Calculated properties

| Formula | Symmetry | Case | Functional | Remark | Result | observed |
|---|---|---|---|---|---|---|
| ordered Si$_{0.5}$Ge$_{0.5}$ | Imm2 | lattice fixed to that of SiSn | PBE | doubtful | Poisson's ratio (Hill) -0.083 | - |
| skutterudite iridium triantimonide | - | lattice fixed to that of CoSb$_3$ | PBE | - | Poisson's ratio (Hill) 0.303; polycrystalline longitudinal sound velocity 4.964 km/s; speed of sound (shear waves, polycrystal) 2.640 km/s; Debye temperature from elastic constants 306.0 K | unstrained IrSb3 (skutterudite, Im-3): longitudinal speed of sound = 4675 m/s (298 K, ultrasonic), transverse speed of sound = 2.717 km/s (298 K, ultrasonic), Debye temperature = 303 K |
| MgCu2-type Ni$_2$Y | - | - | r2SCAN | - | Poisson's ratio (Hill) 0.329; polycrystalline longitudinal sound velocity 5.056 km/s; speed of sound (shear waves, polycrystal) 2.550 km/s; Debye temperature from elastic constants 344.6 K | Ni2Y (F-43m): Debye temperature = 295 K (polycrystal, calorimetric, Cp/T against T² below 4 K) |
| Ca$_2$FeH$_6$ (calcium iron hydride) | Fm$\bar{3}$m | - | PBEsol | - | Poisson's ratio (Hill) 0.203; polycrystalline longitudinal sound velocity 6.652 km/s; speed of sound (shear waves, polycrystal) 4.063 km/s; Debye temperature from elastic constants 636.9 K | - |